DFT results

With DFT (PBEsol), we obtain for Ir1 Nb1 [P4/mmm] (-1% axial strain in the [001] direction) an average volume per atom of 15.5 A^3/atom. Measurements on unstrained Ir1 Nb1 (P4/mmm) find a volume of 15.67 Å³/atom (diffraction). With r2SCAN meta-GGA, we obtain for Ga4 Mn3 [Immm] an average volume per atom of 15.0 A^3/atom. Calculations on Cu1 Ga2 Pd1 [P4/mmm] with DFT (PBEsol) yield an average volume per atom of 13.8 A^3/atom. With SOGGA, we obtain for C1 Sc6 [P-31m] an average volume per atom of 21.4 A^3/atom. With BLYP, we obtain for Ga1 In1 O4 Zn1 [R3m] (+1.5% equibiaxial strain in (11-20)) an average volume per atom of 12.8 A^3/atom. Calculations on Pb3 Se2 Sn1 Te2 [P4/mmm] (+0.75% axial strain in the [110] direction) with r2SCAN meta-GGA yield an average volume per atom of 31.9 A^3/atom. With r²SCAN-L, we obtain for Nb [R-3m] an average volume per atom of 18.7 A^3/atom. As measured, Nb (Im-3m) has a volume of 18.07 Å³/atom (diffraction). Calculations on Al1 P1 S2 Se2 [P1] with HSE06 hybrid DFT yield an average volume per atom of 25.1 A^3/atom. Calculations on S1 Se2 [P2_1] (-1.2% equibiaxial strain in (001)) with HSE06+D3 yield an average volume per atom of 29.1 A^3/atom. With DFT (PBEsol), we obtain for PbCd4Te5 [I4/mmm] an average volume per atom of 28.3 A^3/atom. Calculations on MgCN2 [R-3m] (-1% uniaxial strain along [0001]) with r²SCAN+rVV10 yield an average volume per atom of 10.7 A^3/atom. Calculations on As2 K3 Na6 O12 Sb1 [I222] with r2SCAN meta-GGA yield an average volume per atom of 15.3 A^3/atom. Calculations on Au2 Ga2 Sr1 [P4/nmm] (at p = 1 GPa) with r²SCAN+SOC yield an average volume per atom of 20.9 A^3/atom. Calculations on cubic Heusler Mn3Ge [Fm-3m] with DFT (PBEsol) (remark: doubtful) yield an average volume per atom of 11.4 A^3/atom. With DFT (PBEsol), we obtain for Ca3SiO5 [I4/mcm] an average volume per atom of 12.1 A^3/atom. Experimentally, Ca3SiO5 (Cm) has a volume of 13.36 Å³/atom (diffraction). With r2SCAN meta-GGA, we obtain for Ca4 Ga3 Rh1 [Pmm2] an average volume per atom of 25.3 A^3/atom. Calculations on NbRh [P4/mmm] with r2SCAN meta-GGA yield an average volume per atom of 15.6 A^3/atom. In experiments on NbRh (P4/mmm), the volume is 15.38 Å³/atom (diffraction). With MACE-MPA-0 (machine-learned potential), we obtain for Ba1 Fe1 La1 Mg2 [P4/mmm] (+1% equibiaxial strain in (001)) an average volume per atom of 29.7 A^3/atom. Calculations on Hg3 S1 Se2 [P3m1] (-1% axial strain in the [0001] direction) with GAM yield an average volume per atom of 31.1 A^3/atom. Calculations on As2 Co1 Ni1 Y1 [P4/nmm] with MACE-MPA-0 (machine-learned potential) yield an average volume per atom of 15.9 A^3/atom. With r²SCAN+rVV10, we obtain for Fe3 Os1 Ta4 [P4/mmm] an average volume per atom of 14.8 A^3/atom. With HSE06 hybrid DFT, we obtain for Cu2 Lu1 O2 Sc1 Se2 [P4mm] (at p = 5 GPa) an average volume per atom of 14.7 A^3/atom. With r²SCAN+D3(BJ)+SOC, we obtain for C28H10F8Se4 [P2_1/c] an average volume per atom of 11.7 A^3/atom. With DFT (PBEsol), we obtain for Ge1 Ni2 Zr1 [P6_3/mmc] (+2.4% equibiaxial strain in (0001)) an average volume per atom of 14.5 A^3/atom.